Computed values

Compound	Space group	Case	Theory	Remark	Result	experiment
YTeCl	P63mc	(11-20) surface plane, 6.4 Å film	DFT-PBEsol	-	ionization potential 5.0 eV	-
Ge4STeSe2	-	2D form	DFT-PBEsol	doubtful	electron affinity 3.4 eV	-
Mg2Cd3Hg3Se8	P222	neutral Se interstitial, 32-atom cell	DFT-PBE	-	theoretical maximum gap around the Fermi energy 0.288 eV; theoretical HOMO-LUMO gap 0.288 eV	-
GeCrTe3	R-3	-	DFT (LDA)	-	max. atomic spin moment m_s 3.013 μ_B	ordered moment 3 μB (layered van der Waals crystal, ferromagnetic, single crystal, for Cr, 10 K, magnetization)
HfTi3N2	Amm2	(010) surface, 7.0 Å film	DFT-PBEsol	-	average nearest-neighbour interatomic distance 2.052 angstrom; film thickness (nucleus to nucleus) 5.986 angstrom; minimum nearest-neighbour distance 1.984 angstrom	-
VAsBr	P3m1	2D form, 1 layer	PBE+D3(BJ)	-	average nearest-neighbour interatomic distance 2.511 angstrom; thickness between the outermost atoms 3.199 angstrom; unit-cell edge length a 3.406 angstrom	-
Os3Sn15O14	Cm	neutral Cu interstitial, 32-atom cell, from the pure elements	SevenNet-0 (machine-learned potential)	-	defect formation enthalpy ΔH_f 1.1 eV	-
Sn2CGe	R3m	(11-20) surface plane, 3.9 Å film	DFT (LDA)	-	average nearest-neighbour interatomic distance 2.197 angstrom; film thickness (nucleus to nucleus) 3.220 angstrom; minimum nearest-neighbour distance 2.048 angstrom	-